Calculated properties

Task: estimate the LDA result for CSi5 (space group P3m1).
Answer: formation energy 0.27 eV/atom

Task: estimate the PET-OMat-S (machine-learned potential) result for zinc indium selenide (space group No. 111) (ε_biax = +2% in the (001) plane).
Answer: volume 28.8 Å³/atom
As measured, unstrained ZnIn2Se4 (I-4) has a volume of 26.60 Å³/atom (diffraction).

Q: What does r²SCAN give for C₄Si₃Ti (space group No. 156)?
A: The lattice constant a is 3.126 Å, the lattice constant c is 10.40 Å, the density is 3.398 g/cm³, the mean distance to the nearest neighbour is 1.906 Å, the shortest distance from C to its first shell of neighbours is 1.879 Å and the longest distance from C to its first shell of neighbours is 2.076 Å.

Q: What does PBEsol give for AuTi₃Zn₂ (space group No. 99)?
A: The elastic constant C33 is 153.8 GPa, the elastic constant C44 is 96.48 GPa, the Drude plasma energy (mean over directions) is 2.369 eV, the Drude plasma energy (in the basal plane) is 2.865 eV, the Drude plasma energy (along c) is 0.649 eV and the resistivity times mean free path, ρλ (mean over directions) is 24.07 10⁻¹⁶ Ω m².

Q: What does r²SCAN give for V2W3CN4 (space group P3m1)?
A: The formation energy is -0.70 eV/atom.

Q: What does PBEsol give for BiIn₆Pt₃ (space group No. 8) (remark: doubtful: the cell and its end members may not have kept one structure)?
A: The energy of mixing from In3Bi2 and In3Pt2 in the P-3m1 structure is 91.58 meV/atom.

Task: estimate the vdW-DF-C09 result for Au₂BaGa₂ (space group No. 139) (under uniaxial strain of +1.5% in the [001] direction).
Answer: volume 22.9 Å³/atom

Q: What does PET-OMAD-S (machine-learned potential) give for Si₂Sn (space group No. 12)?
A: The elastic Debye temperature is 327.4 K.

Q: What does LDA give for TlAsS2 (space group R3m)?
A: The volume is 21.6 Å³/atom.
In experiments on TlAsS2 (P21/c), the volume is 25.65 Å³/atom (diffraction).

Task: estimate the PBEsol result for α-magnesium sulphate (at 7.5 GPa) (remark: without LO-TO splitting).
Answer: highest zone-center phonon frequency 1281 cm-1
As measured, MgSO4 (Pnma) at ambient pressure has a highest zone-centre phonon of 1256 cm⁻¹ (powder, Raman spectroscopy).

Q: What does r²SCAN give for AgLaTe (space group No. 129) (under uniaxial strain of -1.5% in the [100] direction)?
A: The volume is 29.6 Å³/atom.

Q: What does PBEsol give for LuNaSSe (space group R-3m)?
A: The mean electron effective mass is 0.69 m_e.